Computed values

PtS2 (R-3m) (biaxially strained by -2.4% in the (0001) plane) was studied in rev-vdW-DF2, where its cell length a equals 3.483 Å, its cell parameter along the c axis equals 32.32 Å, its mass density equals 7.606 g/cm^3, its ⟨dNN⟩ equals 2.384 Å, its minimum distance from Pt to its nearest neighbors equals 2.381 Å and its largest Pt–ligand distance in the first coordination shell equals 2.389 Å. In the lab, unstrained PtS2 (hexagonal, P-3m1) shows a density of 7.85 g/cm³ (298 K). Within SevenNet-l3i5 (machine-learned potential), Sc2NbPt6Ni3 (C2/m) is found to have an average volume per atom of 15.1 Å3/atom. ordered CdSnS1.5Se0.5 (Cm) (keeping the Sn2Pb2S3Se lattice) was studied in HSE06, where its computed minimum direct band gap equals 1.343 eV. TiN (biaxially strained by +1.2% in the (111) plane) was studied in HISS, where its electronic density of states near the Fermi level (within about 0.2 eV) equals 0.314 states/eV per atom, its ⟨vF⟩ equals 9.467 10⁵ m/s, its E_strained − E_unstrained equals 5.616 meV atom⁻¹ and its mean biaxial stress (tension positive) equals 7.801 GPa. Within HSE06, WGa3 (Pmm2) is found to have a computed bandgap energy of 0.00 eV. Ca3NbSn2O9 (P-3m1) was studied in r2SCAN, where its mass density equals 5.059 g/cm^3, its ⟨dNN⟩ equals 2.149 Å, its cell length a equals 5.702 Å, its cell parameter along the c axis equals 6.930 Å and its avg. NN distance at the Ca site (12 neighbors) equals 2.845 Å. bcc Ba (biaxially strained by -1.5% in the (001) plane) was studied in r²SCAN+D3(BJ)-ATM, where its basal-plane ρλ equals 24.18 10⁻¹⁶ Ω m², its ρλ product along [001] equals 22.65 10⁻¹⁶ Ω m², its E_strained − E_unstrained equals 1.278 meV atom⁻¹ and its mean biaxial stress (tension positive) equals -0.208 GPa. Within PET-OMat-S (machine-learned potential), Ga7NAs6 (R3m) is found to have a lowest zone-center optical phonon frequency (negative if imaginary) of 31.59 cm-1. HfRuCoAl (F-43m) was studied in LDA, where its average volume per atom equals 13.7 Å3/atom. Ba5Se4Te (Immm) was studied in HSE06, where its computed bandgap energy equals 2.58 eV. Hg2OS (Cm) was studied in SOGGA, where its heat of formation equals -0.18 eV/atom. ordered Mg0.2Cd0.4Zn0.4O (R3m) (ε_biax = +2% in the (10-10) plane, all other strains zero) was studied in PBEsol, where its lowest zone-center optical phonon frequency (negative if imaginary) equals 38.36 cm-1. Within LDA, SrZrO3 (R3c) is found to have an average volume per atom of 13.3 Å3/atom. Measurements on SrZrO3 (Pnma) find a volume of 13.79 Å³/atom (diffraction). La6Te4SO (C2/m) (at 4 GPa) was studied in r2SCAN, where its average volume per atom equals 27.9 Å3/atom. NbCo4Al (F-43m) was studied in LDA, where its average volume per atom equals 11.4 Å3/atom. Within SOGGA11, TiPtNi2 (Cmcm) is found to have a heat of formation of -0.68 eV/atom. Within PBEsol, NaIrS2 (R3m) is found to have a c13 of 43.68 GPa, a c33 of 90.58 GPa, a c44 of 11.63 GPa, a Hill-averaged Poisson ratio of 0.338, a longitudinal wave velocity of the polycrystalline aggregate of 4.207 km/s and a shear sound speed (polycrystalline) of 2.083 km/s. Sr2BiNbO6 (C2/m) (on the lattice of Ba2BiNbO6) was studied in HSE06, where its computed minimum direct band gap equals 3.303 eV. YFe2Ga2C (P4/mmm) (biaxially strained by -3% in the (001) plane) was studied in r2SCAN (remark: without LO-TO splitting), where its top zone-centre optical mode equals 650 cm-1. TiAl5 (Cm) was studied in r²SCAN+D3(BJ)+SOC, where its heat of formation equals -0.17 eV/atom. Cu4ZnAl (C2/m) (-0.75% biaxial strain in the (100) plane) was studied in PBEsol, where its largest Zn–ligand distance in the first coordination shell equals 2.646 Å and its relative change in the (100) interplanar spacing equals 0.748 %. BaMgPt2O6 (Amm2) was studied in MACE-MPA-0 (machine-learned potential), where its lowest zone-center optical phonon frequency (negative if imaginary) equals 80.74 cm-1. Ta2O5 (Pmmn) (biaxially strained by +1.6% in the (100) plane) was studied in PBEsol, where its highest Γ-point phonon frequency of the simulation cell equals 956.2 cm-1, its E_strained − E_unstrained equals 7.765 meV atom⁻¹ and its mean biaxial stress (tension positive) equals 5.480 GPa. ordered Hf1.5Zr0.5Pd (P4mm) was studied in mBEEF, where its average volume per atom equals 19.0 Å3/atom. ordered Mg0.5Hg0.5Te (P3m1) was studied in PBEsol, where its computed minimum direct band gap equals 0.198 eV. Within SevenNet-0 (machine-learned potential), CuInGe2O6 (R3) is found to have a bulk modulus B0 of 143 GPa. Within MACE-MPA-0 (machine-learned potential), HfSn2 (Cmcm) (-2.25% biaxial strain in the (001) plane) is found to have a lowest zone-center optical phonon frequency (negative if imaginary) of 62.36 cm-1. CsRb3AuICl2 (Pm) was studied in MACE-MPA-0+D3(BJ) (machine-learned potential) (remark: without LO-TO splitting), where its top zone-centre optical mode equals 131 cm-1. Cs4AuCl3 (Pm-3m) was studied in LDA, where its electron effective mass m* equals 0.55 m_e. Within LDA, Li2SiO3 (Cc) (remark: doubtful) is found to have an orientationally averaged effective hole mass (harmonic average) of 6.987 m_e. Within r2SCAN, GaAlB3N5 (R3m) (biaxially strained by -0.75% in the (0001) plane) is found to have a cell length a of 2.786 Å, a cell parameter along the c axis of 34.59 Å, a mass density of 4.268 g/cm^3, a ⟨dNN⟩ of 1.619 Å, a minimum distance from Al to its nearest neighbors of 1.778 Å and a largest Al–ligand distance in the first coordination shell of 1.876 Å. Y2SnS4 (C2/m) was studied in LDA, where its computed minimum direct band gap equals 1.201 eV.